Simulation summary

| Crystal | Space group | Functional | V/N [Å³/atom] | experimental value |
|---|---|---|---|---|
| ThCoGeH₂ | P6̄m2 | r²SCAN+rVV10 | 13 | - |
| Rh₂IrPt | R3m | r2SCAN | 14 | - |
| FeRuF₆ | R3̄ | r2SCAN | 12 | - |
| Mn₂CoPd | Fm3̄m | r2SCAN | 13 | - |
| UNi₃B₂ | P6/mmm | r2SCAN | 11 | - |
| Na₂PdC₂ | P3̄m1 | HSEsol | 18 | - |
| MgP4 | P21/c | HSEsol | 19 | volume = 19.46 Å³/atom (diffraction) |
| FeCl3 | Cm | r2SCAN | 26 | FeCl3 (R-3): volume = 23.12 Å³/atom (diffraction) |
| LiCoAs | P4/nmm | r2SCAN | 14 | - |
| CaPt₂ | P6₃/mmc | r2SCAN | 19 | - |
| CoMnRh₂O₆ | R3 | r²SCAN+U | 10 | - |
| LaTeI | Pmmn | r²SCAN+D4 | 44 | - |
| Cs₂BeMn₂Te₄ | Ibam | r²SCAN+rVV10 | 33 | - |
| SmMn₄Al₈ | I4/mmm | r2SCAN | 16 | - |
| AcMn7O12 | Im-3 | r2SCAN | 11 | - |
| B2 RuGa | - | r2SCAN | 13 | volume = 13.64 Å³/atom (diffraction) |
| LiNiCdIn | F4̄3m | r2SCAN | 16 | - |
| Sr₂CaMoO₆ | R3 | r2SCAN | 15 | Sr2CaMoO6 (P21/c): volume = 13.79 Å³/atom (diffraction) |
| calcite-type VBO₃ | R3̄c | r2SCAN | 9 | volume = 8.64 Å³/atom (diffraction) |
| Si2O3(OH)2·2H2O | P1 | r²SCAN+rVV10 | 11 | - |
| NaCrS₂ | P3̄m1 | r²SCAN+rVV10 | 18 | NaCrS2 (R-3m): volume = 17.77 Å³/atom (300 K, diffraction) |
| Lu₂Ag₂CdS₅ | C2/m | r2SCAN | 21 | - |
| Ar₄K₂Te | P6̄m2 | r2SCAN | 38 | - |
| SrLa₂Ga₂O₇ | I4/mmm | PBE0 | 14 | - |